Calculated properties

Y2BiSbO6 in R3 / hybrid DFT (HSE06) (remark: doubtful) / calculated band gap 4.56 eV
YVNi$_2$Sn$_2$ in R3m / WC / calculated band gap 0.36 eV
Ca$_2$Co$_2$N$_3$ in C2/m / DFT (PBEsol) / calculated band gap 0.00 eV
Pt$_4$Si$_5$ in I4/mmm / optPBE-vdW / calculated band gap 0.00 eV
FeRu6Sb in P4/mmm / DFT (r2SCAN) / calculated band gap 0.00 eV
tetragonal yttrium dicarbide in I4/mmm, +5.4% shear, axes [100] and [001] / hybrid DFT (HSE06) / calculated band gap 0.00 eV; vs measured: unstrained YC2 (I4/mmm): band gap 0 eV (a metal, no gap)
rhombohedral KNbO3 in R3m, +0.75% shear strain between [11-20] and [1-100] / DSH / calculated band gap 4.90 eV
TaW$_3$Mo$_4$Ru$_4$Pt$_4$ in Immm / hybrid DFT (HSE06) / calculated band gap 0.00 eV
zircon-type ScVO4 in I41/amd, +3% biaxial strain in the (110) plane / DFT (PBEsol) / calculated band gap 2.50 eV; vs measured: unstrained ScVO4 (I41/amd): optical gap 3.49 eV (77 K, lowest band of the luminescence excitation spectrum)
Ca3In2O6 in I4/mmm, at 3 GPa / r²SCAN-L / calculated band gap 1.39 eV
CoPt$_3$ in Cmmm / hybrid DFT (HSE06) / calculated band gap 0.00 eV
C$_{14}$H$_{14}$Cl$_2$N$_2$OZn in P$\bar{1}$ / DFT (LDA) / calculated band gap 1.97 eV
chalcopyrite copper aluminum telluride, uniaxial ε_[001] = -2.25%, ε$_⊥$ = 0 / hybrid DFT (HSE06) / calculated band gap 2.25 eV; vs measured: unstrained CuAlTe2 (I-42d): band gap 2.06 eV
Cs$_2$AlH$_4$F in P4/mmm / DFT (r2SCAN) / calculated band gap 2.24 eV
TiTaCr in Imma / HSEsol / calculated band gap 0.00 eV
Sr$_6$Ca$_6$SnSi$_5$ in P$\bar{6}$, (0001)-plane biaxial strain: +1.5% / hybrid DFT (HSE06) / calculated band gap 0.31 eV